Within PBEsol0, a neutral phosphorus-on-indium antisite in CuPt-ordered InAlP2 (space group R3m) (simulation box of 28 atoms) (remark: doubtful) is found to have a computed max. energy gap near E_F of 1.644 eV. In the lab, In0.5Al0.5P (zincblende random alloy, F-43m) shows a smallest direct gap of 2.6 eV (film, low-temperature optical absorption).
Within DFT-LDA, Ge2SSe (space group Pmn21) is found to have a computed max. energy gap near E_F of 0.771 eV and a computed energy gap between occupied and unoccupied states of 0.771 eV. In the lab, Ge2SSe (alloy, Pnma) shows a band gap of 1.28 eV (optical absorption).